tetragonal aluminium thiophosphate (AlPS4) [#82] / optB88-vdW / conduction-band effective mass 0.78 m_e
tetragonal ordered Ga0.5In0.5N [#123] / PET-MAD-S 1.6 (machine-learned potential) / formation enthalpy 0.1 eV per atom
cubic tungstic oxide, uniaxial [001] strain of +2% / rev-vdW-DF2 / average volume per atom 14 Å³ per atom [experiment: unstrained WO3 (P21/c): volume = 13.22 Å³/atom (diffraction)]
orthorhombic disodium triselenide (Na2Se3) [#36] / DFT-r2SCAN (remark: doubtful: it includes the strain energy of another functional's geometry) / formation enthalpy -0.8 eV per atom